hexagonal YMnO₃ (space group P6₃cm) by r2SCAN -> volume 12 Å³/atom; vs expt.: volume = 12.52 Å³/atom (200 K, diffraction)
monoclinic Sr₂YNbO₆ (space group P2₁/c) by revPBE+D3 -> volume 14 Å³/atom; vs expt.: volume = 14.05 Å³/atom (293 K, diffraction)
ReSi (space group P213) by HSE06+D3 -> volume 13 Å³/atom; vs expt.: volume = 13.61 Å³/atom (diffraction)
orthorhombic Rh₂S₃ (space group Pbcn) by r²SCAN-L -> volume 16 Å³/atom; vs expt.: volume = 15.54 Å³/atom (diffraction)
hexagonal Re₂C (space group P6₃/mmc) by vdW-DF3-opt2 -> volume 12 Å³/atom
monoclinic LaVI₅O₁₆ (space group P2₁/c) by r²SCAN+D3 -> volume 15 Å³/atom; vs expt.: volume = 15.52 Å³/atom (293 K, diffraction)
orthorhombic NaFeO₂ (space group Pna2₁) by vdW-DF2 -> volume 14 Å³/atom; vs expt.: volume = 13.60 Å³/atom (diffraction)
cubic Cs (space group Fm3̄m) by PBEsol -> volume 109 Å³/atom; vs expt.: Cs (Im-3m): volume = 110.45 Å³/atom (5 K, diffraction)